First-principles data

When SnTe in Pnma ((100)-plane biaxial strain: -3%) is calculated with rVV10, the DOS within ~0.2 eV of E$_F$ is 0.064 states/eV per atom, the E$_{strained}$ − E$_{unstrained}$ is 15.67 meV per atom and the mean biaxial stress (tension positive) is -2.586 GPa.

When VPtS$_2$Se$_2$ in P3m1 is calculated with LDA (VWN), the calculated electronic band gap is 0.00 eV.

When Sc$_4$Au$_4$Cu$_3$Ag in I4mm is calculated with PET-MAD-S 1.6 (machine-learned potential), the Hill shear modulus is 42.20 GPa, the Young's modulus E in the Hill approximation is 112.1 GPa, the highest phonon frequency at q = 0 for the cell used in the calculation is 252.8 1/cm, the ScAuAg–ScAuCu mixing energy (P4/mmm endmembers as reference) is 8.778 meV per atom, the ν$_{VRH}$ is 0.328 and the longitudinal wave velocity of the polycrystalline aggregate is 4.028 km s⁻¹.

When Zn$_2$Sn$_2$S$_3$Se in Cm is calculated with SevenNet-l3i5 (machine-learned potential) (remark: doubtful: it relaxed to a cell whose proportions differ from the given one's by over 8%; without LO-TO splitting), the highest phonon wavenumber at q = 0 (without LO–TO splitting) is 316 1/cm.

We ran SOGGA11 on Fe2Mn3Ni in C2/m (on the lattice of Fe2Pd3Ni) and found that its magnetization M is 2.64 Bohr magnetons per atom.

We ran r2SCAN meta-GGA on ZnAlInTiO$_6$ in R3 and found that its static dielectric constant κ is 19.6.

As measured, MgZnO2 (alloy, P63mc) has a band gap of 4.5 eV (film). When MgZnO$_2$ in P4/nmm (+1.5% axial strain in the [100] direction) is calculated with HSE06 hybrid DFT, the calculated lowest direct bandgap is 4.642 eV.

When In2Sb2Te3Se3 in Pm is calculated with rVV10, the highest phonon frequency at q = 0 for the cell used in the calculation is 174.3 1/cm and the InSbTe$_3$–InSbSe$_3$ mixing energy (R3m endmembers as reference) is 13.45 meV per atom.